Calculations on Mg2FeF6 (P4_2/mnm, no. 136) with r²SCAN+U shifted to the HSE06 gap yield a direct optical absorption onset E_onset at 1 μm⁻¹ of 7.60 eV, a computed optical absorption onset relative to E_g of 3.26 eV, a direct optical absorption onset E_onset at 10 μm⁻¹ of 8.59 eV, an α_dir(589 nm) of 0.00 per μm and a limiting efficiency of a 0.5-micrometre-thick solar cell based on the direct absorption spectrum of 0.0 %.

With r2SCAN, we obtain for MgPd7Sb2As2 (I4/mmm, no. 139) an interband ε_2 at 3 eV of 8.9 and an interband ε_2 at 5 eV of 4.2.

With r²SCAN+rVV10, we obtain for C16H20ClNO2 (P-1, no. 2) an effective hole mass along a direction 2° from the a axis of 4.7 mₑ and a hole effective mass at 19 degrees from the direction perpendicular to the ab plane of 38 mₑ.

With r²SCAN with spin–orbit coupling, we obtain for Sr4SCl6 (P4_2/nmc, no. 137) a valence-band spin-splitting energy of 0.00 meV, a VB spin-splitting coefficient α of 0.00 eV Å, a conduction-band spin splitting Δ_c of 0.00 meV and a conduction band spin splitting parameter α_c of 0.00 eV Å.

Calculations on HgMnBr4 (R-3m) with r²SCAN+U+rVV10 yield an average volume per atom of 28.2 A^3/atom.

Calculations on MgCr2HfS6 (R3) with r2SCAN yield a saturation magnetisation μ_0M_s of 0.37 T.

Calculations on SrMgCdCl6 (P-31c) with r²SCAN+rVV10 shifted to the HSE06 gap yield a direct optical absorption onset E_onset at 1 μm⁻¹ of 5.95 eV, a computed optical absorption onset relative to E_g of 0.09 eV, a direct optical absorption onset E_onset at 10 μm⁻¹ of 6.37 eV, an α_dir(589 nm) of 0.00 per μm and a limiting efficiency of a 0.5-micrometre-thick solar cell based on the direct absorption spectrum of 0.0 %.

Calculations on Ta6Mo5Mn (Immm, no. 71) with r2SCAN yield a manganese electric field gradient (V_zz) of 0.35 ×10²¹ V/m², an EFG asymmetry (Mn) of 0.49, a modulus of the manganese nuclear quadrupole coupling e²Qq/h of 2.78 MHz and a highest pure quadrupole resonance frequency of manganese of 0.801 MHz.

Calculations on Sr2Rh2O7 (Fd-3m, no. 227) with HSE06 yield a computed E_gap of 0.00 eV.

With r²SCAN+rVV10 shifted to the HSE06 gap, we obtain for NaCa2Br5 (Cmcm, no. 63) a direct optical absorption onset E_onset at 1 μm⁻¹ of 5.86 eV, a computed optical absorption onset relative to E_g of 0.33 eV, a direct optical absorption onset E_onset at 10 μm⁻¹ of 6.27 eV, an α_dir(589 nm) of 0.00 per μm and a limiting efficiency of a 0.5-micrometre-thick solar cell based on the direct absorption spectrum of 0.0 %.

With r²SCAN+rVV10 shifted to the HSE06 gap, we obtain for Rb3ZnBr5 (Pnma) a direct optical absorption onset E_onset at 1 μm⁻¹ of 5.08 eV, a computed optical absorption onset relative to E_g of 0.11 eV, a direct optical absorption onset E_onset at 10 μm⁻¹ of 5.91 eV, an α_dir(589 nm) of 0.00 per μm and a limiting efficiency of a 0.5-micrometre-thick solar cell based on the direct absorption spectrum of 0.0 %.

Calculations on Cu2MoO4 (Fd-3m, no. 227) with HSE06 yield a computed smallest direct gap of 1.99 eV and a computed E_g (with SOC) of 1.96 eV.

Calculations on C10H6CoN6NaO8 (P-1) with r²SCAN+rVV10 yield a ΔE(VB1–VB2) of 0.03 eV.

With r2SCAN, we obtain for DyPd2Sn (Fm-3m, no. 225) an average volume per atom of 19.1 A^3/atom. As measured, it has a volume of 18.97 Å³/atom (diffraction).

Calculations on Y12Cu5In (Immm, no. 71) with r2SCAN yield a Bader partial charge averaged over Y sites of 1.07 e, a Bader partial charge averaged over Cu sites of -2.06 e and a Bader partial charge averaged over In sites of -2.60 e.

Calculations on Li2Pb5Cl12 (C2/m) with r²SCAN+rVV10 yield a formation energy of -1.55 eV per atom.

With r²SCAN+rVV10 shifted to the HSE06 gap, we obtain for CaCO3·6H2O (C2/c) a direct optical absorption onset E_onset at 1 μm⁻¹ of 8.17 eV, a computed optical absorption onset relative to E_g of 1.16 eV, a direct optical absorption onset E_onset at 10 μm⁻¹ of 8.55 eV, an α_dir(589 nm) of 0.00 per μm and a limiting efficiency of a 0.5-micrometre-thick solar cell based on the direct absorption spectrum of 0.0 %.

Calculations on Ca3Ga4Ge4 (Immm, no. 71) with r2SCAN yield a nearest-neighbour Ge–Ge distance of 2.59 angstrom, a first-neighbor distance r(Ga–Ge) of 2.60 angstrom and a first-neighbor distance r(Ca–Ge) of 3.09 angstrom.

With r²SCAN+rVV10, we obtain for In3AsSe6 (P-1, no. 2) an average electron effective mass of 0.34 mₑ.

Calculations on V12Co (R-3m) with r2SCAN yield a nearest-neighbour V–V distance of 2.29 angstrom and a first-neighbor distance r(V–Co) of 2.42 angstrom.

With r²SCAN+U, we obtain for Ac3CuMn2O9 (P-3m1) a formation energy of -2.81 eV per atom.

With r²SCAN+rVV10, we obtain for Y6MgTe8 (Fm-3m) an elastic stiffness C11 of 146 GPa, an elastic stiffness C12 of 15.6 GPa and an elastic stiffness C44 of 19.3 GPa.

With r2SCAN, we obtain for Pd5Ga6 (Immm, no. 71) a ρλ figure of merit along the worst transport axis of 16.6 ×10⁻¹⁶ Ω m².

With r²SCAN+rVV10, we obtain for Ca3Y3MgTe8 (R-3m, no. 166) a calcium electric field gradient (V_zz) of 0.62 ×10²¹ V/m², an EFG asymmetry (Ca) of 0.24, a modulus of the calcium nuclear quadrupole coupling e²Qq/h of 0.607 MHz, a highest pure quadrupole resonance frequency of calcium of 0.129 MHz, an yttrium electric field gradient (V_zz) of 2.18 ×10²¹ V/m² and an EFG asymmetry (Y) of 0.01.